1. Li₂InPTe (P4/mmm): PBEsol second-order elastic constant C33 60.31 GPa, second-order elastic constant C44 13.97 GPa, Poisson's ratio ν_H in the Hill approximation 0.292, polycrystalline longitudinal elastic wave velocity v_l 3.898 km s⁻¹, speed of sound (shear waves, polycrystal) 2.113 km s⁻¹, θ_D from the mean sound velocity 253.6 K
2. baddeleyite-type NbNO (P2₁/c), [001] axis strained uniaxially by +1.5%: PET-MAD-S 1.6 (machine-learned potential) V/N 11 Å³ per atom [experimental value: unstrained NbNO (P21/c): volume 10.65 Å³/atom (diffraction)]